First-principles data

Compound	Symmetry	System	experiment	Method	Remark	Result
TaNb$_{2}$WCo$_{8}$	P3m1	neutral V$_{Nb}$ (next to 12 Co, 1 Nb and 3 Ta), 36-atom simulation cell, with respect to the elemental phases	-	PET-OMat-S (machine-learned potential)	-	energy of formation 2.34 eV
Sr$_{3}$Y$_{2}$Pt$_{4}$	C2/m	-	-	DFT-PBEsol	-	volume per atom 26.6 Å^3/atom
MgIn2As2	P63/mmc	(0001) surface, 8.6 Å film	-	DFT-PBEsol	-	E$_{surf}$ 0.78 J m-2
Pb4Sn3S7	Cm	neutral Sn-on-Pb antisite (site 3 of 4), 42-atom cell, from the pure elements	-	DFT (LDA)	doubtful: it includes the strain energy of another functional's geometry	energy of formation 0.29 eV
Ca$_{4}$MgIn$_{3}$	R$\bar{3}$m	-	-	HSE12s+SOC	-	computed energy band gap 0.00 eV
Mg$_{2}$FeGa$_{3}$	P6$_{3}$/mmc	(10$\bar{1}$0) surface, slab thickness = 4.5 Å	-	DFT (LDA)	doubtful: it includes the strain energy of another functional's geometry	E$_{surf}$ 1.10 J m-2
Ca$_{2}$AgAu$_{3}$Ge$_{2}$S$_{4}$Se$_{4}$	P2	-	-	DFT-HSE06	-	computed energy band gap 2.06 eV
Cu$_{2}$ZnSnSe$_{4}$ (CZTSe)	I$\bar{4}$2m	-	-	DFT-HSE06	-	computed gap between the highest occupied and lowest unoccupied levels 0.626 eV
(010) orthorhombic lithium aluminum selenide surface	Pna2$_1$, #33	12.4 Å thick layer	bulk LiAlSe2 (Pna21): band gap 3.6 eV (powder, optical band gap)	revTPSS	-	computed energy band gap 3.19 eV
Hf$_{2}$Ta$_{3}$Nb$_{3}$C$_{8}$	C2/m	Zr$_{Hf}$, 1 of 4 replaced	-	r²SCAN+rVV10	doubtful: it includes the strain energy of another functional's geometry	substitutional energy 0.18 eV
BaLaNiBiO$_{6}$	Cm	Mo$_{Bi}$, 1 of 4 replaced	-	SCAN+rVV10	doubtful: it includes the strain energy of another functional's geometry	substitutional energy -6.95 eV
ZnCd7S2Se4Te2	Imm2	-	-	MACE-MPA-0 (machine-learned potential)	-	incompressibility 40 GPa
CdHg$_{4}$S$_{2}$Se$_{3}$	I$\bar{4}$m2	(1 0 0) surface, slab thickness = 8.5 Å	-	TASK	-	electron affinity 4.26 eV
Hf6RuGa2	P-62m	-	-	HSE12s	-	electronic density of states near the Fermi level (within about 0.4 eV) 0.781 states/eV per atom
Mg$_{3}$Ru$_{2}$PtSn$_{3}$	P$\bar{6}$2m	-	-	DFT-HSE06	doubtful	electronic density of states near the Fermi level (within about 0.2 eV) 0.400 states/eV per atom
TaNb$_{2}$VN$_{4}$	P3m1	neutral Vac$_{Nb}$ (site 2 of 2), 32-atom simulation cell, with respect to the elemental phases	-	SOGGA	doubtful: it includes the strain energy of another functional's geometry	energy of formation 4.37 eV
ZnWO4	P2/c	Ga substituting for W, 1 in 4	-	AM05	-	total spin magnetic moment of the cell 3 μB; highest spin moment of any atom 0.776 μB
TlHgAsS$_{3}$	Cmce	-	-	DFT-HSE06	-	computed width of the largest electronic gap close to E$_{F}$ 2.425 eV; computed gap between the highest occupied and lowest unoccupied levels 2.425 eV
TaNb$_{3}$C$_{4}$	Pm$\bar{3}$m	-	-	DFT-PBEsol	-	electronic density of states near the Fermi level (within about 0.4 eV) 0.349 states/eV per atom
Ca$_{5}$Mg	P$\bar{6}$m2	Ag$_{Mg}$, 1 of 4 replaced	-	DFT-PBEsol	-	substitutional energy -0.72 eV
AgCu$_{7}$	P2/m	-	-	DFT-r2SCAN	-	cell length a 4.469 angstrom; cell parameter along the b axis 2.604 angstrom; unit-cell parameter c 8.553 angstrom
ZnGa$_{2}$SSe$_{3}$	P1	neutral V$_{Se}$ (site 1 of 3), periodic cell with 35 atoms	-	PBE0-1/3	-	computed width of the largest electronic gap close to E$_{F}$ 3.822 eV; computed gap between the highest occupied and lowest unoccupied levels 3.822 eV
In5Ga3Se7S	P1	Cd substituting for Ga (site 2 of 3), 1 in 6	-	MS-B86bl	doubtful: the moment doesn't fit the electron count, so bands are partly filled on this k-mesh	total spin magnetic moment of the cell 0.562 μB; highest spin moment of any atom 0.035 μB
Sc2AsS	R-3m	(11-20) surface, 7.5 Å film	-	DFT-HSE06	doubtful: it includes the strain energy of another functional's geometry	E$_{surf}$ 1.26 J m-2
CsLi$_{2}$BaBr$_{5}$	P4/mmm	Se$_{Br}$ (6-fold site), 1 of 20 replaced	-	DFT-r2SCAN	-	cell length a 5.326 angstrom; unit-cell parameter c 10.15 angstrom; average bond length at the dopant site (2 nearest neighbors) 2.504 angstrom; ΔV/V (per-atom volumes) 0.205 %
Y2LuScO6	P-6m2	(11-20) surface, 7.2 Å film	-	HSEsol+SOC	-	electron affinity 1.44 eV
Mg$_{3}$MnO$_{4}$	I4/mmm	(1 0 0) surface, slab thickness = 4.3 Å	-	DFT-PBEsol	not the ground state	E$_{surf}$ 0.88 J m-2
TaMo3S3Se5	P3m1	neutral Cu interstitial, 36-atom cell	-	r²SCAN+rVV10	-	electronic density of states near the Fermi level (within about 0.4 eV) 0.203 states/eV per atom
BaSrBiF$_{2}$	I4mm	-	-	DFT-HSE06	doubtful: it includes the strain energy of another functional's geometry	ΔE$_{f}$ -2.80 eV atom⁻¹
Mg$_{3}$Sn$_{5}$O$_{8}$	Pm	neutral V$_{O}$ (site 4 of 8), periodic cell with 32 atoms	-	r²SCAN+D3(BJ)	-	mean radial shift ⟨Δr⟩ of the defect's first neighbours (negative if inward) -0.109 angstrom; largest displacement magnitude among host-lattice atoms 0.458 angstrom
Pd$_{2}$P	Fm$\bar{3}$m	(1 1 0) surface, slab thickness = 10.0 Å	-	DFT-HSE06	-	electronic density of states near the Fermi level (within about 0.2 eV) 0.499 states/eV per atom
Rb2CrCl4	I4/mmm	-	ordered moment 3.8 μB (K2NiF4 type, for Cr, 4.3 K, neutron scattering)	TM	-	electronic density of states near the Fermi level (within about 0.2 eV) 0.129 states/eV per atom; spin polarization near the Fermi level 100 %; highest spin moment of any atom 3.714 μB